compound, symmetry, theory, average volume per atom [A^3/atom], measured
alpha-cristobalite GeO2, -, DFT (PBE), 15.7, GeO2 (P42/mnm): volume = 9.26 Å³/atom (diffraction)
Pd2Au3Ag, C2/m, DFT (PBEsol), 16.0, -
rock-salt MgS, -, MACE-MPA-0 (machine-learned potential), 17.7, volume = 17.61 Å³/atom (diffraction)
LiAu3, Fmmm, DFT-LDA, 15.6, LiAu3 (Pm-3m): volume = 15.68 Å³/atom (diffraction)